ZnCd₃Hf₁₁Mg₆CsB₃₀ (P31m)
functional: r²SCAN
volume: 13.2 Å³ per atom

Cu2SiS3 (Imm2), elements: metals
functional: r²SCAN
energy of the cheapest swap of two unlike atoms: 1.96 eV

Al₁₂Ti (Cmmm), (1131) facet
functional: r²SCAN
adsorption energy of whole N2 in r2SCAN: -0.61 eV

InLiO₂ (C2/m), O-site vacancy (V_O)
functional: r²SCAN, against HSE06's band edges
O vacancy's donor level below the conduction-band bottom: 0.79 eV
defect's deepest level, from the nearer band edge: 0.80 eV

CrAlCaO₄ (Pnma), (201) facet
functional: r²SCAN
surface energy: 1.93 J/m²

ordered Na₀.₇₅Li₀.₂₅PtAsS₂ (P1)
functional: r²SCAN
distance from the electrons' edge to the other spin's: 0.00 eV
electrons' distance to the next band at their edge: 0.33 eV
holes' least distance to the next band, among the states near their edge: 0.01 eV
hole mass in the lightest direction: 0.73 mₑ
hole mass in the heaviest direction: 4.36 mₑ
distance from the holes' edge to the other spin's: 0.00 eV

AlV₂B₈ (C2/m)
functional: r²SCAN
formation energy: -0.36 eV per atom

h-BN (P6₃/mmc), C at the N position (C_N)
functional: r²SCAN+rVV10, against HSE06's band edges
depth of C's deepest level: 2.54 eV
defect's acceptor level, above the valence-band top: 2.54 eV

NiLaSi (P2₁3)
functional: r²SCAN
density: 6.21 g/cm³
energy above competing phases: -22 meV/atom
cohesive energy: 5.18 eV/atom
states at Fermi level: 0.88 per eV per atom

SnIn₂Rh (P4₂/mnm), (100) facet
functional: r²SCAN+rVV10
surface energy: 0.79 J/m²

RuMo₂B₂ (P4/mbm), (310) facet
functional: r²SCAN
work function: 4.51 eV

BiPd₆Mg₅ (P4/mmm), (001) facet
functional: r²SCAN
remark: on (001), next to Pd
barrier to splitting gaseous H2S in r2SCAN: 0.30 eV
barrier to splitting adsorbed H2S in r2SCAN: 0.48 eV
transition-state energy for splitting H2S in r2SCAN: 0.3 eV

Sn₃Ir₅Ru₃Ta₈Li₃Ge₅ (R3m)
functional: r²SCAN
shear modulus: 85 GPa
Young's modulus: 223 GPa

Au₂Ag₂Ta₃ (I4/mmm)
functional: r²SCAN
shear modulus: 56.8 GPa
Young's modulus: 153 GPa

Ta₂IrAlO₈ (Cmm2), (010) facet
functional: r²SCAN
ionization energy: 6.22 eV

Co₂Mn₃As₅ (P6₃/mmc), pH: 7
functional: a Pourbaix diagram (r²SCAN, with tabulated energies of ions and oxides)
driving force to decompose in water at pH 7 and 0 V: 0.42 eV per atom
share of its atoms other than O and H that dissolve or leave as gas at pH 7 and 0 V: 30 %
volume of the solids with oxygen that it turns into at pH 7 and 0 V, over its own: 0.0

NaTi2N3 (Cmc21)
functional: r²SCAN
magnetic moment: 0.00 μB per atom

Ta₂MgO₆ (Pbcn), (101) facet
functional: r²SCAN
surface energy: 0.86 J/m²

hermannroseite (CaCuPO₅H)
functional: r²SCAN
formation energy: -2.19 eV per atom

AlTi₂B₆ (C2/m), (001) facet, slab: large
functional: BEEF-vdW, on RPBE's structures
adsorption energy of Cl by BEEF-vdW: -1.87 eV
adsorption energy of OH by BEEF-vdW: -1.78 eV
adsorption energy of Cl less that of OH by BEEF-vdW: -0.09 eV

NaSn₂O₆H₃ (Cm)
functional: r²SCAN+rVV10
shear modulus: 35 GPa
Young's modulus: 92 GPa

AlRu₆Ti₃Si₂ (C2/m)
functional: r²SCAN
density: 8.57 g/cm³
energy above competing phases: -5 meV/atom
cohesive energy: 6.33 eV/atom
states at Fermi level: 0.44 per eV per atom

TiCd₄O₂F₈ (P4/nmm)
functional: HSE06+D3
calculated band gap: 2.94 eV

Al₅GaO₉ (Cc)
functional: r²SCAN
volume: 8.7 Å³ per atom

Al₅Co₂Zr (I4/mmm), (101) facet
functional: r²SCAN
surface energy: 2.01 J/m²

ZnLi₂GeSe₂S₂ (Pmn2₁)
functional: r²SCAN+rVV10
density: 3.64 g/cm³
energy above competing phases: 2 meV/atom
cohesive energy: 3.53 eV/atom

TaMn₂N₃ (Cmc2₁)
functional: HSE06
calculated least direct gap: 2.81 eV
calculated band gap with spin-orbit coupling: 2.65 eV

Sc₂₂CsC₁₇ (P-1)
functional: r²SCAN
bulk modulus: 109 GPa

Cs4ZnSe4 (P21212)
functional: r²SCAN+rVV10
magnetic moment: 0.00 μB per atom

Hf₃MgN₄ (P6₃/mmc)
functional: r²SCAN
magnetic moment: 0.00 μB per atom

HfAgCsTe₃ (Cmcm), elements: metals
functional: r²SCAN+rVV10
energy of the cheapest swap of two unlike atoms: 0.87 eV

TiAlKGeO₆ (C2)
functional: HSE06
calculated band gap: 5.77 eV